Simulation summary

When AuBiNa [F-43m] is calculated with r²SCAN, the ΔHf is -0.3 eV/atom.

We ran r²SCAN on Pd3Se4 [Fd-3m] and found that its rms Fermi velocity is 3.77 10⁵ m/s, its a-axis plasma frequency is 2.86 eV, its plasma frequency for light polarized along b is 2.86 eV and its plasma energy along the c direction is 2.86 eV.

As measured, In2Te3 (F-43m) has a volume of 35.18 Å³/atom (diffraction). When diindium tritelluride [Imm2] is calculated with r2SCAN+rVV10, the volume is 36 Å³ per atom.

When InSbTeZn [R3m] is calculated with AMSET without the carriers' screening of phonons (r2SCAN's bands fitted to HSE06's, with spin-orbit coupling), the p-type carrier mobility at 600 K computed with AMSET is 137 cm²/Vs, the p-type PF_max (AMSET, 600 K) is 13.2 μW/(cm K²), the p-type Seebeck coefficient S (10¹⁹ cm⁻³, 600 K, AMSET) is 245 μV/K, the ZT_max (p-type, T = 600 K, κph assumed) is 0.44, the hole mobility μh at 600 K along the second-highest-mobility axis (AMSET) is 193 cm²/Vs and the inverse hole lifetime due to polar phonons in the impurity-free crystal at 600 K is 42.4 per ps.

We ran the Boltzmann equation for a metal (r2SCAN, scaled by Ziman's formula, with PBEsol's spin-orbit correction) on Pd8CuSb2 [Immm] and found that its electrical resistivity due to phonon scattering at 77 K in the Ziman approximation, using r2SCAN with any correction for spin-orbit interaction is 2.07 μΩ·cm.

We ran r²SCAN on TiSiO4 [Cmmm] and found that its largest principal value of the r2SCAN BTE lattice thermal conductivity tensor at 300 K is 34.88 W m-1 K-1.

When HgLi2SiTe4 [I-42m] is calculated with phonons at Γ and the response to a field (r2SCAN), the static dielectric constant used in AMSET is 12.4 and the effective polar-mode energy Epo is 13 meV.

We ran time-dependent r2SCAN on Ca2Ir3O8 [R-3m] and found that its main EELS peak energy (TDDFT) is 36.7 eV.

We ran r2SCAN+rVV10 on BrSe4Sn4 [P-3m1] and found that its volume is 28 Å³ per atom.

We ran r²SCAN on Mn6Ru2H [I4/mmm] and found that its maximum on-site magnetic moment is 3.36 μB, its saturation magnetization is 0.89 T and its abs((N_↑ − N_↓)/(N_↑ + N_↓)) at EF is 45 %.

We ran r²SCAN on GeNiTm [Pnma] and found that its volume is 17 Å³ per atom.

We ran r2SCAN+rVV10 on the GeTeZr2(01-18) surface [R3m] and found that its E_surf is 1.3 J/m².